Simulation summary

MgPSe3 [R-3], two-dimensional structure, 1-layer; rVV10; cleavage energy: 0.32 J/m2
YNi2Cu4(101) slab [I4/mmm], 11.3-Å-thick slab; hybrid DFT (HSE06); theoretical band gap: 0.00 eV
MgS2(001) slab [Pa-3], 15.2-Å-thick slab; DFT-PBEsol; surface energy: 0.47 J/m2
RuFeRhGa [F-43m], Ag_Ru, substitution level 1/8; DFT (r2SCAN); density of states within about 0.4 eV of the Fermi level: 0.344 states/eV per atom; spin polarisation near the Fermi level: 25.49 %; net spin moment of the cell: 35.33 μB; largest spin moment on one atom: 3.293 μB
K2CdPbO4 [P2/m], neutral Xe_i, supercell of 32 atoms; DFT-PBEsol; theoretical widest gap near the Fermi level: 1.146 eV; theoretical gap between filled and empty levels: 1.146 eV
MgScPdNi [F-43m], neutral Ni vacancy, 32-atom cell, from the pure elements; DFT-PBEsol; defect formation energy: 0.77 eV
Hf3ZrCr2Mn6 [R3m]; DFT (LDA); density of states within about 0.4 eV of the Fermi level: 1.192 states/eV per atom; spin polarisation near the Fermi level: 11.30 %; largest spin moment on one atom: 0.576 μB
TiTaAl2 [P4/mmm], Zn_Al, substitution level 1/16; BEEF-vdW; substitution energy: 0.56 eV
WO3 [P4/nmm], Se substituting for W, 1 in 8; DFT-PBEsol; theoretical widest gap near the Fermi level: 1.247 eV; theoretical gap between filled and empty levels: 1.247 eV; vs measured: WO3 (P21/c): band gap = 2.7 eV (n-type)
Li2BaCaP2 [P-3m1]; DFT (r2SCAN); energy of formation: -1.15 eV/atom
Gd2CoAl4Ge2(100) slab [I4/mmm], 6.2-Å-thick slab; DFT-PBEsol; surface energy: 1.54 J/m2
GaS [C2/m], two-dimensional structure, 3L; rVV10; mean electron mass: 0.27 m_e
NaBeP [P4/nmm], (100) surface, 5.6 Å film; WC (remark: doubtful: it includes the strain energy of another functional's geometry); surface energy: 0.68 J/m2
RuPd5GeSi2 [Amm2]; DFT-PBEsol; lowest optical phonon at the zone centre (negative if imaginary): 36.72 cm⁻¹
TiPdSi [Pnma]; DFT (r2SCAN); lattice constant a: 6.338 Å; lattice constant b: 3.771 Å; lattice constant c: 7.394 Å; vs measured: a = 6.324, b = 3.779, c = 7.394 Å (quoted from experiment, on the paper's own axes)
Hf3Co2Cu(110) slab [P4/mmm], 4.4-Å-thick slab; DFT (r2SCAN); surface energy: 1.71 J/m2